First-principles data

Crystal; Symmetry; Theory; Remark; Energy of formation [eV/atom]; measured
GdNi₅; P6/mmm; DFT (r2SCAN); doubtful: it includes the strain energy of another functional's geometry; -0.27; formation enthalpy = -165 kJ/mol (powder, direct synthesis calorimetry)
Mg₂SnZn₃S₃Se₃; P31m; DFT (LDA); doubtful: it includes the strain energy of another functional's geometry; -0.74; -
Ca₂GaTaO₆; I4/m; DFT-PBEsol; -; -2.86; -
InAlPSb; P3m1; DFT-PBE; -; -0.15; -
HfTiSe4; P-3m1; rev-vdW-DF2; -; -1.23; -
Ca₆N₂SbAs; Fm-3m; WC; -; -1.33; -
MoSeTe; P3m1; PET-OMat-S (machine-learned potential); doubtful: it includes the strain energy of another functional's geometry; -0.45; -
InBi; P4/nmm; DFT-PBE; -; 0.00; -
Na₄SbVAs₄; I222; PET-MAD-S 1.6 (machine-learned potential); -; -0.41; -
Sn₃Ge₃C₂; R3m; DFT (r2SCAN); doubtful: it includes the strain energy of another functional's geometry; 0.69; -
LaRhGe₃; I4mm; MS2; doubtful: it includes the strain energy of another functional's geometry; -0.83; -
ZrScAg₃Hg₃; Pm; DFT (LDA); doubtful: it includes the strain energy of another functional's geometry; -0.25; -
MnNiCl₂I₂; Cm; PET-OMat-S (machine-learned potential); doubtful: it includes the strain energy of another functional's geometry; -0.68; -
YInSi₂O₇; C2; MACE-MPA-0 (machine-learned potential); -; -2.89; -
zinc blende GaAs; -; DFT-PBE; -; -0.35; formation enthalpy = -71 kJ/mol, or -0.37 eV/atom
Mg3ZnF8; Immm; DFT-PBEsol; -; -3.23; -